Computed values

| formula | symmetry | case | observed | functional | remark | result |
|---|---|---|---|---|---|---|
| rhombohedral Al5 As2 N1 P2 | R3m, #160 | - | - | GFN1-xTB (tight binding) | - | V/N 19.7 Å³/atom |
| hexagonal Cd2 Co6 Cu3 Pr1 | P63/mmc, #194 | - | - | PBE | - | heat of formation 0.07 eV/atom |
| orthorhombic Ba1 Cu1 Gd1 Te3 | Cmcm, #63 | - | - | PBE+U | - | net spin moment 1.17 μB/atom |
| cubic ordered Ba0.75Sr0.25O | Pm-3m, #221 | - | - | optB88-vdW | - | harmonic average of the effective mass of holes over crystal directions 0.949 m_0 |
| trigonal Cd1 S3 Zn2 | P3m1, #156 | - | - | RPBE | - | calculated electronic band gap 1.62 eV |
| PtZrTiS6 | - | sheet, on the lattice of HfZrTiS6 | - | PBE | - | E_vac − E_VBM 6.37 eV |
| hexagonal As1 B1 | P63/mmc, #194 | - | As1 B1 (zinc blende, F-43m): bulk modulus = 148 GPa | GFN1-xTB (tight binding) | - | compression modulus 75 GPa |
| cubic Ni7 Pt1 | Fm-3m, #225 | - | - | PBE | - | net spin moment 0.62 μB/atom |
| orthorhombic Ag1 As1 Cl1 Li1 | Pmmn, #59 | - | - | PBEsol | - | lattice parameter a 4.676 angstrom; lattice constant b 4.684 angstrom; lattice constant c 7.188 angstrom; D_calc 4.750 g/cc; avg. NN distance r_NN 2.478 angstrom |
| cubic Cu1 Ni1 | Pm-3m, #221 | pressurized to 12 GPa | - | PBE | - | V/N 10.7 Å³/atom |
| orthorhombic ordered PtGe0.5Si0.5 | Pmn21, #31 | (010) in-plane biaxial strain of +0.5% | - | PBEsol | - | calculated electronic band gap 0.00 eV |
| orthorhombic Ge1 N4 Pb1 Si1 | I212121, #24 | - | - | PET-OMAD-S (machine-learned potential) | - | modulus of rigidity (Hill average) 60.91 GPa; polycrystalline Young's modulus (Hill) 160.2 GPa; Hill-averaged Poisson ratio 0.316; polycrystalline longitudinal sound velocity 5.704 km/s; transverse sound velocity v_t of the polycrystalline aggregate 2.961 km/s; Debye temperature from elastic constants 425.9 K |
| h-BN | P63/mmc | -1.5% uniaxial strain along [0001] | unstrained BN (hexagonal, P63/mmc): band gap = 6.4 eV (approximate) | rev-vdW-DF2 | - | calculated electronic band gap 3.40 eV |
| orthorhombic Au1 H4 Tl1 | Cmmm, #65 | - | - | rev-vdW-DF2 | - | D_calc 8.467 g/cc; avg. NN distance r_NN 1.873 angstrom; lattice parameter a 6.922 angstrom; lattice constant c 3.192 angstrom; average of the 2 shortest interatomic distances from the Tl site 2.455 angstrom |
| CsCl-type NiAl | - | (111) in-plane biaxial strain of +0.75% | unstrained NiAl (Pm-3m): volume = 11.96 Å³/atom (diffraction) | PBE | - | V/N 12.2 Å³/atom |
| orthorhombic Cu1 F4 Ga1 | Cmmm, #65 | - | - | PBE+D3(BJ) | doubtful | lattice constant b 7.279 angstrom |